Crystal, Space group, Case, expt., Theory, Result
MnFe2Ni9, Cmmm, -0.5% equibiaxial strain in (001), -, DFT (PBEsol), lattice constant a 4.920 Å; lattice constant b 14.76 Å; lattice constant c 3.517 Å; density 9.037 g/cm³; mean distance to the nearest neighbour 2.445 Å; shortest distance from Ni to its first shell of neighbours 2.438 Å
CsPbBrCl2 perovskite, P4/mmm, -, "CsPbBrCl2 (alloy, Pnma): band gap = 2.88 eV", GW (G₀W₀@LDA), calculated band gap 2.79 eV
Li4TeO5, P-1, -4.5% biaxial strain in the (010) plane, -, DFT (PBE), hole mass (harmonic mean over directions) 2.349 m_e
gray As, -, +2.4% axial strain along [1-100] at fixed cross-section, -, PBE+D3(BJ), mean distance to the nearest neighbour 2.546 Å; shortest distance from As to its first shell of neighbours 2.546 Å; longest distance from As to its first shell of neighbours 2.572 Å
FeCo5Pt6, Cmmm, -1.5% equibiaxial strain in (001), -, EAM (force field), volume 12.7 Å³ per atom
MnGa, P4/mmm, lattice parameters set to TiGa values, -, DFT (PBE), net magnetic moment 1.46 μB per atom
ordered Mg0.75Zn0.25O, P3m1, "biaxially strained by +3% in the (11-20) plane, cell otherwise fixed", -, PBE+D4, mean electron effective mass 0.30 electron masses
Na5LiSe6, P-62m, "ε_[001] = +1.6%, uniaxial", -, DFT (PBEsol), mean transverse strain -0.427 %
Sc2O2S, I4/mmm, -, -, RPBE, hole mass (harmonic mean over directions) 0.658 m_e; elastic constant C11 220.9 GPa; elastic constant C12 54.20 GPa; elastic constant C13 31.71 GPa; elastic constant C33 180.3 GPa
IrCoSi2, P21, "ε_[001] = +1.2%, uniaxial", -, MACE-MPA-0 (machine-learned potential), "energy relative to the unstrained cell 1.026 meV/atom; uniaxial stress, positive in tension 2.229 GPa"
Fe2CoNi, P4/mmm, -, -, DFT (PBEsol), largest spin moment on one atom 2.720 μB
CsLiWO4, F-43m, -, -, DFT (PBE), density 4.117 g/cm³; mean distance to the nearest neighbour 2.059 Å; lattice constant a 8.552 Å; mean distance from the W site to its 4 nearest neighbours 1.789 Å